First-principles data

| Formula | Symmetry | System | Theory | Remark | Result | measured |
|---|---|---|---|---|---|---|
| monoclinic In<sub>6</sub>Sb<sub>3</sub>Te<sub>2</sub>Se | C2/m | - | GAM | - | E<sub>form</sub> 0.03 eV/atom | - |
| antiperovskite Lu3AlC | Pm-3m | - | AM05 | - | frequency of the lowest Γ-point optical mode (negative values denote imaginary frequencies) 80.63 cm⁻¹ | - |
| tetragonal KNaSe | P4/nmm | - | GAM | doubtful | hole conductivity effective mass (directional harmonic mean) 0.881 m₀ | - |
| tetragonal CsClF | I4/mmm | - | SevenNet-0 (machine-learned potential) | - | volume 30.1 Å^3/atom | - |
| YInO3 | Pnma | - | r2SCAN+D3(BJ)-ATM | - | ε(0) 35.9 | YInO3 (P63cm): static permittivity 10 (295 K, impedance spectroscopy) |
| monoclinic AgAsCO | P2<sub>1</sub>/m | - | DFT (LDA) | - | bulk modulus K 15 GPa | - |
| monoclinic Ga<sub>4</sub>Al<sub>2</sub>AsP<sub>5</sub> | Cm | - | HISS | doubtful: it includes the strain energy of another functional's geometry | alloy formation enthalpy from the Cmc21 parent compounds Ga<sub>2</sub>AlP<sub>3</sub> and Ga<sub>2</sub>AlAs<sub>3</sub> 6.094 meV atom⁻¹ | - |
| NiZrO3 | R-3 | - | DFT-PBEsol | - | bulk modulus K 175 GPa | - |
| monoclinic ordered Ba<sub>0.5</sub>Sr<sub>0.5</sub>Bi<sub>5</sub> | C2/m | shear strain of +4.5% between the [010] and [100] directions | DFT-PBEsol | - | average nearest-neighbor distance 3.215 Å; minimum first-shell distance around Sr 3.443 Å; maximum first-shell bond length around strontium 4.222 Å | - |
| monoclinic ordered GaAlTe<sub>1.5</sub>Se<sub>1.5</sub> | Cm | - | r2SCAN+rVV10 | without LO-TO splitting | maximum zone-center phonon frequency (no LO-TO splitting) 310 cm⁻¹ | - |
| InAl6P7 | Imm2 | - | vdW-DF2 | doubtful | electron effective mass 0.39 m₀ | - |
| rhombohedral ordered PbSnS<sub>1.5</sub>Se<sub>0.5</sub> | R-3m | uniaxial strain ε = -4.5% along [0001] | DFT-PBEsol | - | volume 25.0 Å^3/atom | - |